Calculated properties

## ZnSiO3 [R-3c]
DFT (r2SCAN) results
volume per atom: 8.4 Å³/atom
lab value: ZnSiO3 (C2/c): volume = 11.05 Å³/atom (diffraction)

## Sc3Co4Zn [R-3m]
DFT (PBEsol) results
volume per atom: 13.6 Å³/atom

## tetragonal PtCo4Ir3 [P4mm]
MACE-MPA-0 (machine-learned potential) results
volume per atom: 13.0 Å³/atom

## trigonal Cr2VTi3N2 [P-3m1]
DFT (r2SCAN) results
remark: doubtful
volume per atom: 12.6 Å³/atom